Simulation summary

crystal & system & method & energy gap from paramagnetic DMFT [eV] & largest screened local moment along one axis from paramagnetic DMFT [μ_B] & max. local √⟨m_z²⟩ (DMFT) [μ_B] & lab value \\
\hline
rock-salt nickelous oxide & double counting: following, kelvin: 600 & r2SCAN+DMFT at 600 K, paramagnetic & 5.0 & 1.88 & 1.91 & NiO (rocksalt (cubic), Fm-3m): band gap = 4.0 eV \\